Calculated properties

ordered Sn₀.₅Ge₀.₅Sb₂Te₄, nanosheet, uniaxial strain of +2% parallel to the shortest primitive vector, no Poisson relaxation / DFT-PBE / computed minimum direct band gap 0.818 eV
Sb₂Te₃, nanosheet, -1.5% in-plane biaxial strain / DFT (LDA) / computed minimum direct band gap 0.934 eV
ordered In₀.₅Al₁.₅O₃ in R3̄, no. 148 / HSE06@PBE / computed minimum direct band gap 5.524 eV
2H-MoTe2 in P63/mmc / DFT (LDA) / computed minimum direct band gap 1.011 eV; vs experiment: smallest direct gap 1.03 eV (room-temperature photoluminescence)